In the lab, C4H5N3O5 (Cmc21) shows a volume of 9.65 Å³/atom (150 K, diffraction). r2SCAN+rVV10 predicts that C4H5N3O5 [Cmc21] has a cell volume per atom of 9.2 Å3/atom.
DFT-r2SCAN gives Rb2SiH4 [P21/m] a cell volume per atom of 22.0 Å3/atom.
DFT-r2SCAN predicts that HfZrCo4B4 [P4/mmm] has a cell volume per atom of 10.1 Å3/atom.
In experiments on KC6HO4Cl2·2H2O (P21/c), the volume is 12.23 Å³/atom (293 K, diffraction). r2SCAN+rVV10 predicts that KC6HO4Cl2·2H2O [P21/c] has a cell volume per atom of 11.4 Å3/atom.
DFT-r2SCAN predicts that SrGe5 [Imma] has a cell volume per atom of 22.4 Å3/atom.
DFT-r2SCAN gives Rb4PbU3O12 [Im-3m] a cell volume per atom of 17.0 Å3/atom.
DFT-r2SCAN gives SrAuZn2Ge [I4mm] a cell volume per atom of 20.5 Å3/atom.
DFT-r2SCAN gives Sr2LaPt4Ga3 [P-4m2] a cell volume per atom of 22.1 Å3/atom.
DFT-r2SCAN predicts that Cu3Cr4Se8 [Imm2] has a cell volume per atom of 19.5 Å3/atom.
DFT-r2SCAN gives lithium uranyl phosphate (LiUO2(PO4)) [P-1] a cell volume per atom of 14.7 Å3/atom.
r2SCAN+U+rVV10 predicts that KTl2WCl8 [P2/m] has a cell volume per atom of 30.0 Å3/atom.
DFT-r2SCAN gives TaCo4Al5 [P4/mmm] a cell volume per atom of 12.4 Å3/atom.
When ThAs (Fm-3m) is measured, the volume is 26.62 Å³/atom (diffraction). r2SCAN+rVV10 gives B1 thorium monoarsenide a cell volume per atom of 26.9 Å3/atom.
DFT-r2SCAN predicts that Nb6CrGa2 [P-62m] has a cell volume per atom of 16.8 Å3/atom.
r2SCAN+U gives Sr3YCo2O8 [Pm] a cell volume per atom of 12.5 Å3/atom.
DFT-r2SCAN predicts that Sc7Ag2Te2 [Imm2] has a cell volume per atom of 23.3 Å3/atom.
DFT-r2SCAN predicts that Ag2Ga7 [P-31m] has a cell volume per atom of 17.4 Å3/atom.
DFT-r2SCAN gives SrYAgS3 [Pnma] a cell volume per atom of 23.1 Å3/atom.
r2SCAN+rVV10 predicts that TlAgPuCl6 [P-31c] has a cell volume per atom of 30.6 Å3/atom.
DFT-r2SCAN gives TaAlB [Cmcm] a cell volume per atom of 12.4 Å3/atom.
DFT-r2SCAN gives CsKTeO3 [P-3m1] a cell volume per atom of 22.6 Å3/atom.
DFT-r2SCAN predicts that SrPo(BO3)2 [R-3] has a cell volume per atom of 13.2 Å3/atom.
r2SCAN+rVV10 gives Rb3CeAc2Se6 [C2/m] a cell volume per atom of 34.9 Å3/atom.
DFT-r2SCAN predicts that CsHgHF6 [Cm] has a cell volume per atom of 16.4 Å3/atom.